Calculated properties

A neutral Mn-on-Fe antisite in MnFeNi2 [P4/mmm] (32-atom cell, from the pure elements) was studied in SevenNet-l3i5 (machine-learned potential), where its defect formation enthalpy ΔH_f equals 0.2 eV.
orthorhombic AlGaCu2O4 [Pmma, orthorhombic] was studied in GW (G0W0@PBE), where its calculated largest E_g near the Fermi energy equals 2.614 eV and its calculated E_gap (HOMO-LUMO) equals 2.614 eV. As measured, CuAl0.5Ga0.5O2 (alloy, R-3m) has a band gap of 2.84 eV (optical absorption).
Within MACE-MPA-0 (machine-learned potential), monoclinic AlMo6Ti2 (001) [C2/m, monoclinic] (9.6 Å film) is found to have a surface energy γ of 2.7 J/m^2.
tetragonal Cu2BaSb2 [P4/nmm, tetragonal] was studied in DFT-LDA, where its average DOS within approximately ±0.2 eV of the Fermi level equals 0.363 states/eV per atom.
Within r²SCAN, monoclinic RhNb [P2/m, monoclinic] is found to have an average volume per atom of 16 Å³/atom. When RhNb (P4/mmm) is measured, the volume is 15.38 Å³/atom (diffraction).
Within r²SCAN, tetragonal Au3MgBa2Ge4 [P-4m2, tetragonal] is found to have a unit-cell parameter a of 4.574 Å and a c-axis length of 11.03 Å.
Within rMS-RPBEl, a Pb atom occupying an In lattice site (site 6 of 6) in monoclinic In3P2Sb [Cm, monoclinic] (1 in 18) (remark: doubtful: it includes the strain energy of another functional's geometry) is found to have an energy of substitution of 1.0 eV.
tetragonal CsBr2 (110) [I4/mmm, tetragonal] (6.9 Å film) was studied in HSE, where its average nearest-neighbor distance ⟨d_NN⟩ equals 2.987 Å, its geometric slab thickness excluding atomic radii equals 3.596 Å and its shortest interatomic distance d_min equals 2.403 Å.
Within r²SCAN, tetragonal SnAg2BeTe4 [I-42m, tetragonal] is found to have a unit-cell parameter a of 6.091 Å and a c-axis length of 13.09 Å.
orthorhombic K5H4F (100) [Immm, orthorhombic] (7.8 Å film) was studied in HISS, where its calculated electronic band gap equals 3.8 eV.
The (100) surface of HfZr4C4 [I4/m] (11.1 Å film) was studied in GGA-PBEsol, where its surface energy γ equals 2.4 J/m^2.
The (11-20) surface of LaPdAs [P63/mmc] (6.5 Å film) was studied in r²SCAN, where its electron affinity χ equals 3.6 eV.
Within r²SCAN+rVV10, orthorhombic Al5Pd2Ba (010) [Immm, orthorhombic] (11.0 Å film) is found to have a WF of 3.6 eV.
Within vdW-DF-C09, the (311) surface of Pd3In [Pm-3m] (7.2 Å film) (remark: doubtful: it includes the strain energy of another functional's geometry) is found to have a surface energy γ of 1.9 J/m^2.
orthorhombic PbSrSi [Pnma, orthorhombic] was studied in HSE (remark: doubtful: it includes the strain energy of another functional's geometry), where its formation energy equals -0.2 eV atom⁻¹.
Ti3Zn2Ga [Cmmm] was studied in HSE, where its calculated electronic band gap equals 0.0 eV.